First-principles data

## SrCaTi2F12 (R-3m, rhombohedral)
PBEsol results
mean electronic relative permittivity: 2.707
long-wavelength refractive index (mean over directions): 1.645
birefringence (extraordinary less ordinary index): 0.038

## SnGe2SiO8 (P2/m, monoclinic)
PBEsol results
mean electronic relative permittivity: 4.317
long-wavelength refractive index (mean over directions): 2.078

## Ga3Al3SbP2As3 (Cm, monoclinic)
PBEsol results
remark: doubtful
mean electronic relative permittivity: 11.40
long-wavelength refractive index (mean over directions): 3.377

## InGaP2 (Cm, monoclinic)
PBEsol results
remark: doubtful
mean electronic relative permittivity: 11.19
long-wavelength refractive index (mean over directions): 3.345

## K3YCl6 (R-3, rhombohedral)
PBEsol results
mean electronic relative permittivity: 2.509
long-wavelength refractive index (mean over directions): 1.584
birefringence (extraordinary less ordinary index): 0.020

## K2RbAg3O6 (P2/m)
PBEsol results
remark: doubtful
mean electronic relative permittivity: 4.998
long-wavelength refractive index (mean over directions): 2.236

## MgZn5O6 (C2/m, monoclinic)
EV93 results
mean electronic relative permittivity: 4.626
long-wavelength refractive index (mean over directions): 2.151

## Y2VAsO8 (I-4, tetragonal)
PBEsol results
mean electronic relative permittivity: 4.612
long-wavelength refractive index (mean over directions): 2.147
birefringence (extraordinary less ordinary index): -0.088

## CsRbBi2O5 (P1)
PBEsol results
mean electronic relative permittivity: 4.774
long-wavelength refractive index (mean over directions): 2.185

## K2PdZnCdCl8 (Cm, monoclinic)
PBEsol results
mean electronic relative permittivity: 3.438
long-wavelength refractive index (mean over directions): 1.854

## SrVSbO6 (Cm)
AK13 results
mean electronic relative permittivity: 4.061
long-wavelength refractive index (mean over directions): 2.015

## InAl4As3Sb2 (Imm2, orthorhombic)
PBEsol results
remark: doubtful
mean electronic relative permittivity: 11.90
long-wavelength refractive index (mean over directions): 3.450

## CaGa2As2O7 (R32, rhombohedral)
SOGGA11 results
mean electronic relative permittivity: 3.038
long-wavelength refractive index (mean over directions): 1.743

## Sr2ZnO2I2 (I4/mmm, tetragonal)
EV93 results
mean electronic relative permittivity: 4.067
long-wavelength refractive index (mean over directions): 2.017
birefringence (extraordinary less ordinary index): -0.043

## Li8SO3 (Pm-3m, cubic)
PBEsol results
mean electronic relative permittivity: 3.353
long-wavelength refractive index (mean over directions): 1.831
birefringence (extraordinary less ordinary index): 0.000

## Ac4O4BrCl3 (I4mm, tetragonal)
PBEsol results
mean electronic relative permittivity: 4.264
long-wavelength refractive index (mean over directions): 2.065
birefringence (extraordinary less ordinary index): -0.030

## α-lithium gallium oxide (R-3m, rhombohedral)
AK13 results
mean electronic relative permittivity: 3.287
long-wavelength refractive index (mean over directions): 1.813
birefringence (extraordinary less ordinary index): -0.158
experimental value: LiGaO2 (Pna21): electronic permittivity 2.9 (along b, spectroscopic ellipsometry), refractive index 1.7311 (single crystal, at 620 nm, least principal value)

## La3LuAl4O12 (Im-3m)
PBEsol results
mean electronic relative permittivity: 4.835
long-wavelength refractive index (mean over directions): 2.199
birefringence (extraordinary less ordinary index): 0.000

## Y8Si3Ge5O28 (P1, triclinic)
PBEsol results
mean electronic relative permittivity: 3.680
long-wavelength refractive index (mean over directions): 1.918

## KRb4AuO2Te (P4/mmm)
PBEsol results
mean electronic relative permittivity: 3.469
long-wavelength refractive index (mean over directions): 1.862

## Cs3AgO (P6_3/mmc, hexagonal)
PBEsol results
mean electronic relative permittivity: 5.446
long-wavelength refractive index (mean over directions): 2.334

## RbTlIn2I2Cl2 (P2/m, monoclinic)
PBEsol results
mean electronic relative permittivity: 4.840
long-wavelength refractive index (mean over directions): 2.200

## Mg6STe3Se2 (C2/m, monoclinic)
PBEsol results
remark: doubtful
mean electronic relative permittivity: 7.651
long-wavelength refractive index (mean over directions): 2.766

## germylrubidium (P2_1/m, monoclinic)
PBEsol results
mean electronic relative permittivity: 3.851
long-wavelength refractive index (mean over directions): 1.962

## Zn3AsPO8 (P1, triclinic)
PBEsol results
mean electronic relative permittivity: 3.527
long-wavelength refractive index (mean over directions): 1.878

## MgBe5NiO8 (Immm, orthorhombic)
AK13 results
mean electronic relative permittivity: 4.114
long-wavelength refractive index (mean over directions): 2.028

## RbLi2SbBr6 (R-3)
EV93 results
mean electronic relative permittivity: 3.261
long-wavelength refractive index (mean over directions): 1.806
birefringence (extraordinary less ordinary index): -0.230

## CsRbH2Cl4 (I422)
SG4 results
mean electronic relative permittivity: 2.421
long-wavelength refractive index (mean over directions): 1.556
birefringence (extraordinary less ordinary index): -0.103

## Sr3Ga3Si2SbO14 (P321, trigonal)
PBEsol+D3(BJ) results
mean electronic relative permittivity: 3.287
long-wavelength refractive index (mean over directions): 1.813

## Mg4Te3S (Amm2, orthorhombic)
SOGGA results
mean electronic relative permittivity: 5.230
long-wavelength refractive index (mean over directions): 2.287

## InGa5P6 (Pmm2)
PBEsol results
mean electronic relative permittivity: 10.82
long-wavelength refractive index (mean over directions): 3.289

## SrCaW2O8 (P2, monoclinic)
PBEsol results
mean electronic relative permittivity: 4.179
long-wavelength refractive index (mean over directions): 2.044